Simulation summary

Compound & Space group & Case & expt. & Theory & Result \\
\hline
BiCu$_2$O$_4$ (bismuth copper oxide) & I4$_1$/a, tetragonal & gap: HSE06 & - & Meep, on r2SCAN+U with the gap of HSE06 & mask's difference in best focus between two pitches 10.8 nm; contrast of the mask's dense lines 100 % \\
rutile-type SiO$_2$ & - & - & volume 7.77 Å³/atom (diffraction) & r2SCAN+U & volume 8 Å³/atom \\